Computed values

formula	space group	method	theoretical band gap [eV]	experiment
K2O	Pnma	r²SCAN	2.9	-
orthorhombic FeNaS2	Pbca	r²SCAN	1.4	-
rhombohedral ClN3SZr3	R-3m	HSE	1.7	-
orthorhombic Cs2HfO3	Cmcm	r2SCANh	5.4	-
B2O3	Cmcm	r2SCAN+rVV10	6.2	B2O3 (amorphous): optical gap 7.2 eV (UV absorption edge)
orthorhombic BaCo4O12Ra3	Imm2	r2SCAN+U	1.4	-
cubic PbPt2	Fd-3m	r²SCAN	0.0	-
rhombohedral BiCsF4	R-3m	HSE	6.1	-
monoclinic CaMoO6Sr2	P21/c	HSE	3.8	optical gap 2.7 eV (at room temperature, from the onset of optical absorption)
trigonal AlKO4Ti	P31c	HSE	6.0	-
orthorhombic AlCuSe2	Pna21	r²SCAN	1.6	AlCuSe2 (chalcopyrite, I-42d): band gap 2.7 eV (298 K)
orthorhombic O3PbRb2	Cmc21	DD-r2SCANH with spin-orbit coupling	4.0	-
MnTaBr6	P-31m	r2SCAN+U	0.5	-
tetragonal H2O5Si3	I-4	GGA-PBE	6.7	-
tetragonal CrCu2Se4	P-42m	r2SCAN+rVV10	0.2	-
orthorhombic AsClO4Th	Cmcm	HSE	5.5	-
tetragonal BaC4CuRb	I4mm	DD-r2SCANH with spin-orbit coupling	4.3	-
orthorhombic Hf2N2O	Pbcn	r2SCAN+rVV10	2.3	-
monoclinic Mg2N3Ta	C2/c	HSE	2.7	-
monoclinic Cu5LuS4	P2/m	HSE	2.2	-
LuMg2TaN4	C2	G0W0 with spin-orbit coupling	1.5	-
K4HgO2F2	I4/mmm	r2SCANh	3.1	-
wurtzite MgTe	-	DD-RSH-CAM with spin-orbit coupling	3.8	band gap 3.49 eV (β, wurtzite, direct)
orthorhombic Cs2GaLi3O4	Ibam	HSE	5.5	-
CsBrF4	I4/mcm	HSE	5.4	-
orthorhombic Cl2I2Nb	Immm	HSE	1.9	-
trigonal EuLaO2S	P3m1	r²SCAN	0.1	-
orthorhombic Br3CsSn	-	HSE06 with spin-orbit coupling	0.8	-
orthorhombic BCaO4Y	Pnma	r²SCAN	5.0	-
tetragonal HfLi2O4Zn	I-4	HSE	5.2	-
monoclinic AlN2NaZn	P21/m	r2SCANh	2.2	-
tetragonal As2Cr3O2Sr2	I4/mmm	r2SCAN+rVV10	0.0	-